formula, space group, case, functional, cell volume per atom [Å3/atom], observed
MgIn2S4 (magnesium thioindate), Fd-3m, -, MS2, 22.3, volume = 21.80 Å³/atom (diffraction)
rocksalt scandium monosulphide, Fm-3m, +1.5% uniaxial strain along [110], PBEsol, 17.1, unstrained ScS (Fm-3m): volume = 17.23 Å³/atom (diffraction)
ZnCu, P63/mmc, -, r2SCAN, 12.5, ZnCu (Pm-3m): volume = 12.77 Å³/atom (diffraction)
matlockite-type SrFBr, -, -, LDA, 20.2, -
Ti2TaNbC4, P4/mmm, -, PBEsol, 10.5, -
rocksalt hafnium(III) nitride, Fm-3m, -, PET-OMAD-S (machine-learned potential), 11.4, volume = 11.53 Å³/atom (diffraction)
ordered Zr0.5Ti0.5N, P-6m2, -, r2SCAN, 10.8, -
fluorite-type platinum dialuminide, Fm-3m, +2.4% biaxial strain in the (110) plane, EAM (force field), 16.9, unstrained PtAl2 (Fm-3m): volume = 17.20 Å³/atom (diffraction)